DFT results

GeSiCSn in P3m1; PET-OMAD-S (machine-learned potential); volume: 18.3 Å³ per atom
TiIn₂MgN₄ in P6̄m2, hexagonal; PBEsol; volume: 13.1 Å³ per atom
SnGeSb₂Te₂Se₃ in Cm, monoclinic; PBE; volume: 30.3 Å³ per atom
Zn₂Hg₃SeTe₄ in Cm, monoclinic; Stillinger-Weber (force field); volume: 30.2 Å³ per atom
Zr₂Hf₃S₉Se in Cm, monoclinic; rVV10; volume: 23.2 Å³ per atom
ZnCdS₂ in P3m1, trigonal; r2SCAN; volume: 22.4 Å³ per atom
YbSi in Cmcm; r2SCAN; volume: 22.9 Å³ per atom
Al2AsP in P-4m2; PET-MAD-S 1.6+D3(BJ) (machine-learned potential); volume: 21.4 Å³ per atom
AlAs; PBEsol+D3(BJ)-ATM; volume: 22.3 Å³ per atom; vs lab value: volume 22.67 Å³/atom (diffraction)
GeSi2O6 in C2; PBE; volume: 13.3 Å³ per atom
AlSb in I4̄m2, tetragonal; PBEsol; volume: 22.7 Å³ per atom; vs lab value: AlSb (F-43m): volume 28.86 Å³/atom (diffraction)
Nb₂Li₂N₃F₃ in C2, monoclinic; PBEsol; volume: 11.6 Å³ per atom